Simulation summary

OSe₂VY (C2/m) | MS0 | highest spin magnetic moment among all atomic sites 1.898 μ_B
Cl₂F₂Mn (P2/c), at a pressure of 4.5 GPa | vdW-DF2 | highest spin magnetic moment among all atomic sites 2.590 μ_B
CoGa2Se4 (I-42m) | PBEsol0 | highest spin magnetic moment among all atomic sites 2.542 μ_B
F₆Li₂MoNa (R3̄), [0001] axis strained by +3%, remaining dimensions unchanged | mBJ | highest spin magnetic moment among all atomic sites 2.743 μ_B
Eu₂FeH₆ (Fm3̄m), (001) biaxial strain, ε = -1% | r²SCAN | highest spin magnetic moment among all atomic sites 6.787 μ_B | ΔE vs. the undeformed cell 0.907 meV atom⁻¹ | average in-plane normal stress (+ tensile, − compressive) -1.382 GPa
Mg₂O₈V₃ (P6₃mc), in the Mg₂Mo₃O₈ lattice | HISS | highest spin magnetic moment among all atomic sites 0.854 μ_B
CdCrF₆In (P312) | LDA+U | highest spin magnetic moment among all atomic sites 2.539 μ_B
nickel(II) perrhenate (P3̄m1), (0001) biaxial strain, ε = +1% | SCAN+rVV10 | highest spin magnetic moment among all atomic sites 1.708 μ_B | ΔE vs. the undeformed cell 0.846 meV atom⁻¹ | average in-plane normal stress (+ tensile, − compressive) 0.898 GPa
monoclinic nickel tungsten oxide, (100) biaxial strain, ε = +1.5% | r²SCAN (remark: not the ground state) | highest spin magnetic moment among all atomic sites 1.682 μ_B | ΔE vs. the undeformed cell 4.314 meV atom⁻¹ | average in-plane normal stress (+ tensile, − compressive) 4.328 GPa; vs experiment: NiWO4 (P2/c): ordered moment 2.25 μB (for Ni, by neutron diffraction, on a single crystal)
spinel nickel orthogermanate, at a pressure of 8 GPa | HSE12s | highest spin magnetic moment among all atomic sites 1.784 μ_B; vs experiment: Ni2GeO4 (cubic, Fd-3m) at ambient pressure: ordered moment 2.2 μB (for Ni, 4.2 K)
Fr2Mn2BrCl5 (Amm2), +1.6% uniaxial strain along [100] | HSE (remark: not the ground state) | highest spin magnetic moment among all atomic sites 4.619 μ_B